Simulation summary

Compound, Space group, System, Theory, Remark, Result, measured
Al4NP2As, Cm, -, PBEsol, -, calculated lowest direct bandgap 0.283 eV, -
cubic intermetallic Au₃Cu, No. 221, "uniaxially strained by -4.5% along [111], zero transverse strain", EAM (force field), without LO-TO splitting, maximum zone-center phonon frequency (no LO-TO splitting) 207 1/cm, -
β-tin, No. 141, uniaxial [001] strain of -1%, r2SCAN, -, lattice parameter along the a axis 5.883 Å; c lattice constant 3.173 Å; crystallographic density Dx 7.179 g/cm³; ⟨dNN⟩ 3.047 Å; distance from tin to the closest atom in its first coordination shell 3.047 Å; longest Sn–X distance (X = first-shell neighbor) 3.173 Å, "unstrained Sn (A5, I41/amd): density = 7.3 g/cm³ (298 K); unstrained Sn (tetragonal, I41/amd): a = 5.832, c = 3.182 Å (powder, 298 K, X-ray diffraction)"
TaAu, Cmme, -, HSE06, without LO-TO splitting, maximum zone-center phonon frequency (no LO-TO splitting) 187 1/cm, -
CdSe, Fm-3m, -1% biaxial strain in the (001) plane, PET-MAD-S 1.6 (machine-learned potential), -, V/N 22.6 Å³ per atom, unstrained CdSe (P63mc): volume = 28.05 Å³/atom (diffraction)
hexagonal intermetallic Ti₂RhPtPb₂, No. 187, -, PET-OMat-S (machine-learned potential), -, modulus of rigidity (Hill average) 27.53 GPa; VRH-averaged elastic modulus E 76.71 GPa; elastic stiffness c11 187.9 GPa; elastic stiffness c12 140.3 GPa; elastic stiffness c13 63.80 GPa; elastic stiffness c33 181.5 GPa, -
monoclinic lanthanum yttrium tantalum oxide (LaYTa₂O₈), No. 5, -, LDA, -, electron effective mass m* 1.21 m0, -
triclinic ZnCd₃Sb₄P₄, No. 1, -, r2SCAN, -, crystallographic density Dx 5.441 g/cm³; ⟨dNN⟩ 2.454 Å; lattice parameter along the a axis 6.124 Å; b-axis length 6.311 Å; c lattice constant 9.039 Å; Cd–neighbour distance averaged over the 4 closest atoms 2.789 Å, -
rhombohedral niobium gallium carbide, No. 160, -, HSE06, -, softest optical mode frequency at q = 0 (negative if unstable) 114.0 1/cm, -
tetragonal sodium copper carbide (NaCuC₂), No. 123, uniaxial [100] strain of +1%, r2SCAN, -, c lattice constant 4.913 Å; crystallographic density Dx 2.674 g/cm³; ⟨dNN⟩ 1.760 Å; distance from carbon to the closest atom in its first coordination shell 1.245 Å; longest C–X distance (X = first-shell neighbor) 1.245 Å; avg. transverse strain εT -0.159 %, unstrained NaCuC2 (P4/mmm): c = 4.96 Å (X-ray powder diffraction)
monoclinic Ca₄Mg₂Sb₃As, No. 8, -, PET-MAD-S 1.6 (machine-learned potential), -, V/N 29.0 Å³ per atom, -
rhombohedral magnesium yttrium tin oxide (MgY₂SnO₆), No. 148, -, OFR2, -, electron effective mass m* 0.44 m0, -
Mg3Y6Cu2Ni, Cmmm, -, AM05, doubtful: it includes the strain energy of another functional's geometry, ΔEf -0.16 eV/atom, -
monoclinic intermetallic Mo₃CuAl₂, No. 10, -, PET-OMat-S (machine-learned potential), -, ΔEf -0.01 eV/atom, -
tetragonal intermetallic Ag₂AlSn, No. 123, -, PBEsol, without LO-TO splitting, maximum zone-center phonon frequency (no LO-TO splitting) 206 1/cm, -
tetragonal zinc iron antimonide (ZnFeSb), No. 129, -, PBEsol, without LO-TO splitting, maximum zone-center phonon frequency (no LO-TO splitting) 263 1/cm, -
zinc-blende titanium nitride, -, -, PET-OMAD-S (machine-learned potential), -, Debye temperature ΘD from the average sound velocity 595.2 K, TiN (Fm-3m): Debye temperature = 650 K
NaLiCu2S2, Imm2, -, HSE06, -, ΔEf -0.80 eV/atom, -
InGaSe2, P21/m, -, HISS, -, V/N 31.6 Å³ per atom, -
cubic tantalum iridium germanide (TaIrGe), No. 216, -, PET-OMAD-S (machine-learned potential), -, modulus of rigidity (Hill average) 49.81 GPa; VRH-averaged elastic modulus E 139.3 GPa; elastic stiffness c11 271.2 GPa; elastic stiffness c12 206.1 GPa; elastic stiffness c44 66.24 GPa; ν (Hill average) 0.398, -
Mg4HfSnO8, F-43m, -, WC, -, V/N 11.5 Å³ per atom, -
cubic ruthenium zirconium germanide (Ru₄Zr₃Ge), No. 229, -, HSE06, -, V/N 16.0 Å³ per atom, -
orthorhombic intermetallic TaNb₂Au₆In₃, No. 65, -, r2SCAN, -, electronic density of states near the Fermi level (within about 0.4 eV) 0.417 states/eV per atom, -
hexagonal cesium rubidium lanthanum oxide (CsRbLa₂O₄), No. 187, +3% isotropic strain within the (0001) plane, revM11, -, calculated lowest direct bandgap 9.617 eV, -